First-principles data

DFT-PBEsol predicts that tetragonal SrRuAgP (space group P4/nmm, tetragonal) has a density of states within about 0.4 eV of the Fermi level of 0.416 states/eV per atom.
AM05 gives vanadium-site Sn in gamma-VH2 (space group Fm-3m, cubic) (1-in-16 replacement) (remark: doubtful: the result may owe much to the strain of another method's geometry) a density of states within about 0.4 eV of the Fermi level of 0.586 states/eV per atom, a spin polarisation near the Fermi level of 9.39 %, a net spin moment of the cell of 5.311 μB and a largest spin moment on one atom of 0.515 μB.
GFN1-xTB (tight binding) gives the neutral C vacancy (site 2 of 3) in orthorhombic SiC (space group Imm2, orthorhombic) (30 atoms per supercell) a density of states within about 0.4 eV of the Fermi level of 0.148 states/eV per atom.
DFT-r2SCAN predicts that MgLa2IrO6 (space group P21/c) has a density of states within about 0.4 eV of the Fermi level of 0.311 states/eV per atom, a spin polarisation near the Fermi level of -59.41 % and a largest spin moment on one atom of 0.535 μB. Measurements on it find an ordered moment of 0.6 μB (for Ir, new refinement of earlier neutron powder data).